DFT results

With r2SCAN meta-GGA, we obtain for pyrochlore lutetium titanate [No. 227] ((001)-plane biaxial strain: +1%) a calculated band gap of 3.02 eV. Calculations on SrCu2O2 [No. 141] (uniaxial strain ∥ [001]: +2%) with WC yield a calculated band gap of 1.74 eV. Experimentally, unstrained SrCu2O2 (I41/amd) has a band gap of 3.3 eV (298 K). Calculations on TiZrSnS6 [Cm] (-0.8% biaxial strain in the (001) plane) with DD-RSH-CAM yield a calculated band gap of 1.38 eV. Calculations on MoCu4Al [No. 65] with HSE06 hybrid DFT yield a calculated band gap of 0.00 eV. With HSE06 hybrid DFT, we obtain for PbO (lead(II) oxide) [No. 62] (at 1 GPa) a calculated band gap of 2.47 eV. In experiments on PbO (α-PbO litharge, tetragonal, P4/nmm) at ambient pressure, the band gap is 1.92 eV. Calculations on LiMgBN2 [No. 119] with GW (G0W0@r2SCAN) yield a calculated band gap of 4.69 eV. Calculations on BaHfN2 [No. 122] (in the BaTiN2 lattice) with RS-DDH yield a calculated band gap of 3.40 eV. When unstrained BaHfN2 (P4/nmm) is measured, the band gap is 2.17 eV (polycrystal, optical absorption edge). With HSE06+D3(BJ), we obtain for HfZr4S3Se7 [P3m1] (+3% uniaxial strain along [11-20]) a calculated band gap of 1.05 eV.